In2Ga5P2As5 in Imm2, neutral As vacancy defect (Vac_As) (site 3 of 5), 28-atom supercell
functional: HSE06
computed widest gap in the density of states around EF: 0.515 eV
computed occupied-unoccupied gap: 0.000 eV

CaPtP in P-3m1, neutral Ca vacancy, 54-atom cell, from the pure elements
functional: r2SCAN
remark: doubtful
defect formation enthalpy ΔHf: 4.1 eV

epsilon-InSe in P-6m2, B substituting for Se (site 2 of 2), 1 in 16
functional: optB86b-vdW
remark: doubtful: it includes the strain energy of another functional's geometry
substitutional energy: 4.4 eV

Zr3Ti4N7 in R-3m, C substituting for N (C_N) (site 4 of 4), 4.76% C-doped
functional: SCAN+rVV10
electronic density of states near the Fermi level (within about 0.4 eV): 0.370 states/eV per atom

(0 0 1) Ru5Ir6Co surface in Immm, film 5.7 angstroms in thickness
functional: r²SCAN+rVV10
remark: doubtful
work function Φ: 5.2 eV

(0 1 0) Al2GaPAs2 surface in Imm2, film 17.8 angstroms in thickness
functional: revTPSS
remark: doubtful: it includes the strain energy of another functional's geometry
surface energy per unit area: 0.8 J m⁻²

nickel selenide in P63/m
functional: MACE-MPA-0 (machine-learned potential)
cell volume per atom: 21 Å^3/atom
measured: NiSe (P63/mmc): volume = 15.51 Å³/atom (diffraction)

(0 0 1) CaMg2Ir surface in Cmcm, film 12.0 angstroms in thickness
functional: HSE06
work function Φ: 3.3 eV

(11-20) Pb4SnSeTe4 surface in R-3m, film 6.7 angstroms in thickness
functional: r2SCAN
work function Φ: 4.2 eV

Fe3Co3Pt2Ni2 in P4mm
functional: SevenNet-l3i5 (machine-learned potential)
remark: without LO-TO splitting
highest optical phonon frequency at Γ: 278 1/cm

M-type lutetium tantalate in C2/c, Pd substituting for Lu (Pd_Lu), 1 in every 4 substituted
functional: r2SCAN
total magnetic moment per cell: 1 μ_B
maximum local spin moment: 0.575 μ_B

Ti4Nb4Zn in I4/mmm, neutral Nb-on-Ti antisite, 27-atom cell
functional: r2SCAN
average displacement of first-nearest-neighbor atoms away from the defect site: 0.006 angstrom
largest displacement of a host atom: 0.054 angstrom

TiMnGa4 in P4/mmm, Hf substituting for Ti (Hf_Ti), 1 in every 4 substituted
functional: r²SCAN+rVV10
electronic density of states near the Fermi level (within about 0.4 eV): 0.263 states/eV per atom

BaZnAl3 in I-4m2
functional: MS0
electronic density of states near the Fermi level (within about 0.2 eV): 0.331 states/eV per atom

Ru2Co3Ni in P3m1, (11-20) surface, 3.9 Å film
functional: HSE06
remark: doubtful: the cells may be in different spin or electronic states, so their differences needn't come from the stated change
electronic density of states near the Fermi level (within about 0.2 eV): 0.291 states/eV per atom
spin polarization near the Fermi level: 6.14 %

Zr3TiSe2Te6 in P2/m
functional: HSE06+D3(BJ)
remark: doubtful: it includes the strain energy of another functional's geometry
formation enthalpy: -1.1 eV per atom